Calculated properties

Task: estimate the DFT (r2SCAN) result for the (100) surface of FeNi5Ga2 (space group I4/mmm) (7.3 Å film).
Answer: net magnetic moment 0.6 μB/atom

Task: estimate the DFT (r2SCAN) result for the (110) surface of CoPt₂ (space group I4₁/amd) (5.4 Å film).
Answer: net magnetic moment 1.0 μB/atom

Q: What does DFT (LDA) give for a (101̄0) surface slab of Mg₆MnGa₂ (about 14 Å thick (on the ordered crystal's own axes), with Al for the outermost Ga)?
A: The net magnetic moment is 0.4 μB/atom.

Q: What does DFT (r2SCAN) give for MnGa₂O₄ (space group C2/m) (remark: not the ground state)?
A: The net magnetic moment is 0.7 μB/atom.

Q: What does DFT (LDA) give for Pt₄NiAl₂Co₃ (space group Amm2)?
A: The net magnetic moment is 0.5 μB/atom.

Q: What does r²SCAN+rVV10 give for the (110) surface of CrMnAl2 (space group P4mm) (4.1 Å film)?
A: The net magnetic moment is 1.9 μB/atom.

Task: estimate the DFT (r2SCAN) result for the (110) surface of RhNi4 (space group I4/mmm) (3.6 Å film) (remark: doubtful).
Answer: net magnetic moment 0.9 μB/atom

Task: estimate the DFT (LDA) result for CrTi₂Te₄ (space group C2/m).
Answer: net magnetic moment 0.4 μB/atom

Q: What does PBEsol+SOC give for the (110) surface of L21 TaCo₂Al (4.2 Å film)?
A: The net magnetic moment is 0.0 μB/atom.

Q: What does hybrid DFT (HSE06) give for La3Mn4Sn4 (space group Immm) (remark: not the ground state)?
A: The net magnetic moment is 1.6 μB/atom.

Task: estimate the hybrid DFT (HSE06) result for a (101̄0) surface slab of KCoCl₃ (about 12 Å thick (on the ordered crystal's own axes), with Rb for the outermost K).
Answer: net magnetic moment 0.6 μB/atom

Q: What does DFT (r2SCAN) give for Fe₃S₄ (space group P6₃/m)?
A: The net magnetic moment is 1.5 μB/atom.
Experimentally, Fe3S4 (Fd-3m) has a net moment of 0.534 μB/atom (at 5 K, from the saturation magnetisation, on a powder of microcrystals).